Crystal, Space group, Case, Method, Remark, ΔHf [eV per atom], experiment
RuTl3, P42/mnm, -, rVV10, doubtful: it includes the strain energy of another functional's geometry, 0.3, -
HgBiAlTe4, I-4, -, PBEsol+D3(BJ), doubtful: it includes the strain energy of another functional's geometry, -0.1, -
Ga3PAsSb, P3m1, -, DFT-PBE, doubtful: it includes the strain energy of another functional's geometry, -0.2, -
Zn5Cd3, "Pmm2, orthorhombic", -, PET-MAD-S 1.6 (machine-learned potential), doubtful: it relaxed to a cell whose proportions differ from the given one's by over 8%, 0.1, -
InScN2, "P4/mmm, tetragonal", -, SevenNet-0 (machine-learned potential), -, -0.8, -
GaCuS2, "P63/mmc, hexagonal", -, DFT-PBEsol, -, -0.4, -
TaNbSi4, "F222, orthorhombic", -, DFT-PBE, -, -0.5, -
SnZrMg2O6, "I4/m, tetragonal", -, DFT-PBEsol, -, -2.4, -
DyFe5Al7, Imm2, -, DFT-PBE, -, -0.4, -
collapsed tetragonal Fe2CaAs2, -, -, LAK, doubtful: it includes the strain energy of another functional's geometry, -0.1, -
ZnCdCl4, "C2/m, monoclinic", -, r²SCAN+D3(BJ), -, -1.4, -
Co2FeB, "Pnma, orthorhombic", -, DFT-PBE, -, -0.2, -
In4O4SeS, "P-6m2, hexagonal", -, DFT (LDA), -, -1.4, -
TiHfN2, "P4/mmm, tetragonal", -, RPBE, -, -1.5, -
beta-Si3N4, -, -, DFT-r2SCAN, -, -1.3, "formation enthalpy = -828 kJ/mol (powder, 298.15 K, fluorine combustion calorimetry)"
ZrHfSrBaO6, "Pmmm, orthorhombic", -, BLYP, doubtful: it includes the strain energy of another functional's geometry, -3.5, -
Mg5Ag3, "Amm2, orthorhombic", -, DFT-PBE, doubtful: it includes the strain energy of another functional's geometry, -0.1, -
Al2NP, P3m1, -, DFT-PBEsol, -, -0.7, -
NiMnVTi, "P4mm, tetragonal", -, PET-OMat-S (machine-learned potential), -, -0.3, -
MoHfO4, "P21/c, monoclinic", -, DFT-r2SCAN, doubtful: it includes the strain energy of another functional's geometry, -2.9, -
Al2GaInO6, "Cm, monoclinic", -, DFT-r2SCAN, doubtful: it includes the strain energy of another functional's geometry, -2.5, -
SbVC2, "P63mc, hexagonal", -, DFT-r2SCAN, -, 0.7, -
Co6TaTi, "P4/mmm, tetragonal", -, SevenNet-0 (machine-learned potential), -, -0.3, -
CoZrH3, "Cmcm, orthorhombic", ferromagnetic, DFT-PBE, doubtful: it includes the strain energy of another functional's geometry, -0.4, -
HfMo2C2Si, P3m1, -, MACE-MPA-0 (machine-learned potential), -, -0.3, -
HfSiO4, P21, -, DFT-PBE, -, -3.1, "HfSiO4 (hafnon (zircon structure), I41/amd): formation enthalpy = -2050.6 kJ/mol (298 K, drop solution calorimetry)"
Pb2Mg2As3P, "R3m, rhombohedral", -, PW91, doubtful: it includes the strain energy of another functional's geometry, -0.1, -
LiCuCl2, P4/mmm, -, PBEsol+D3(BJ), -, -1.1, -
BaSr2Nb3O9, P4/mmm, -, optB88-vdW, doubtful: it includes the strain energy of another functional's geometry, -3.2, -
Sb7GaAs8, "Pm, monoclinic", -, DFT-r2SCAN, doubtful: it includes the strain energy of another functional's geometry, 0.0, -
LiFe2Ni3O8, R3m, -, PBE+U, -, -1.4, -
InAuNi, "P3m1, trigonal", -, DFT (LDA), -, -0.1, -